Computed values

SevenNet-0 (machine-learned potential) gives CsYTi2O6 (space group P4/mmm) a V/N of 12.5 A^3/atom. GLLB-SC predicts that cubic TiSnBa<sub>2</sub>O<sub>6</sub> (space group Fm-3m) (+2% biaxial strain in the (001) plane, other dimensions held) has a calculated direct band gap of 4.383 eV. GFN1-xTB (tight binding) gives trigonal Ga<sub>5</sub>InN<sub>6</sub> (space group P3m1) (-1.5% biaxial strain in the (0001) plane) a V/N of 13.3 A^3/atom. PBE predicts that rock-salt LiBr has a V/N of 20.9 A^3/atom. As measured, it has a volume of 20.81 Å³/atom (diffraction). PBEsol predicts that monoclinic Al<sub>4</sub>Co<sub>3</sub> (space group C2/m) has a V/N of 13.8 A^3/atom. GFN1-xTB (tight binding) predicts that Si2GeSn (space group P-4m2) (-1% biaxial strain in the (001) plane) has a strain energy per atom of 1.415 meV atom⁻¹ and a ⟨σ<sub>∥</sub>⟩ (tension positive) of -0.852 GPa. PBE predicts that ζ-Zn<sub>13</sub>Fe has a V/N of 14.6 A^3/atom. Experiment gives it a volume of 14.66 Å³/atom (293 K, diffraction). vdW-DF-C09 gives cubic Bi<sub>3</sub>Ba<sub>4</sub> (space group I-43d) a calculated bandgap energy of 0.00 eV. PBE predicts that monoclinic Zr<sub>3</sub>Si<sub>3</sub>N<sub>8</sub> (space group Pm) (remark: doubtful) has a directional harmonic mean hole mass ⟨1/m<sub>h</sub>*⟩⁻¹ of 1.695 m₀. PBE gives hexagonal PrH<sub>3</sub>O<sub>3</sub> a V/N of 9.9 A^3/atom. Stillinger-Weber (force field) gives trigonal Hg<sub>6</sub>SSe<sub>2</sub>Te<sub>3</sub> (space group P3m1) a bulk modulus B<sub>0</sub> of 48 GPa. r2SCAN predicts that AlN has a Debye temperature from elastic constants of 963.7 K. As measured, AlN (P63mc) has a Debye temperature of 1150 K (298 K).